[r2SCAN meta-GGA] Lu2FeAlO6 (P2_1/c): largest atomic moment = 3.91 μB, magnetisation = 0.00 T, lead of parallel spins over the best other order = -12 meV per magnetic atom
[r2SCAN meta-GGA] Rb2FeTe2 (Ibam): largest atomic moment = 3.40 μB, magnetisation = 0.00 T, lead of parallel spins over the best other order = -2 meV per magnetic atom
[HSE06 hybrid DFT] InBr (P4mm): theoretical least direct gap = 1.79 eV [observed: InBr (Cmcm): smallest direct gap = 2.33 eV (2 K, polarised reflection)]
[r2SCAN meta-GGA] K2AgAuO4 (Immm): energy of formation = -0.8 eV per atom
[r2SCAN+rVV10] KCa2Mg2As3 (R-3m): net moment = 0.0 μB per atom
[r2SCAN meta-GGA] ZnIBr (I-42d): theoretical least direct gap = 4.13 eV
[HSE06 hybrid DFT] Hf(AsO4)Cl (C2/m): theoretical band gap = 5.0 eV
[r2SCAN+rVV10] hexagonal GeSb2Te4 (R-3m): theoretical least direct gap = 0.37 eV
[r2SCAN0] Cs3Ca2Br7 (I4/mmm): energy of formation = -2.3 eV per atom
[r2SCAN meta-GGA] chalcopyrite CuInSe2: net moment = 0.0 μB per atom
[HSE06 hybrid DFT] Na2PdS2 (Cmc2_1): theoretical band gap = 2.0 eV
[HSEsol] TlCu4S3 (P4/mmm): density = 6.79 g/cm³, energy above competing phases = 13 meV/atom
[r2SCAN meta-GGA] La2CuTiO6 (P2_1/c): density = 6.55 g/cm³, cohesive energy = 6.43 eV/atom
[r2SCAN+U] CrO2 (C2/m): energy of formation = -2.0 eV per atom [observed: CrO2 (P42/mnm): formation enthalpy = -582 kJ/mol (298 K)]
[r2SCAN+D4] SiHIF2 (P21): energy of formation = -1.8 eV per atom
[PBEsol+DMFT at 600 K with a fixed double counting, paramagnetic] NiZr4S8 (P2_1/m): paramagnet's gap by DMFT = 0.4 eV, largest instantaneous local moment along one axis by DMFT = 1.02 μB, paramagnet's largest lasting local moment along one axis by DMFT = 0.0 μB
[r2SCAN meta-GGA] Mn3Ir4 (Cmmm): largest atomic moment = 3.48 μB, magnetisation = 0.00 T, size of the spin polarisation at Fermi level = 0.0 %, lead of parallel spins over the best other order = -306 meV per magnetic atom
[DFT (PBE)] KCaP (P4/nmm): volume = 32 Å³ per atom
[DFT (PBE)] Cu3NbMoO7 (R3m), no spin: energy of formation = -1.5 eV per atom
[r2SCAN meta-GGA] EuHfO3 (R-3c): net moment = 1.4 μB per atom
[r2SCAN meta-GGA] TiAu (P4/nmm), no spin: shear modulus = 29 GPa, Young's modulus = 81 GPa
[r2SCAN+U] KMnFeF7 (Imma): volume = 15 Å³ per atom
[DFT (PBE)] L21 Ru2ZrSn: density = 10.10 g/cm³, cohesive energy = 6.29 eV/atom, states at Fermi level = 0.05 per eV per atom
[DD-r2SCANH] Li2BeF4 (Cm): excess of the least direct gap over the band gap by DD-r2SCANH = 0.03 eV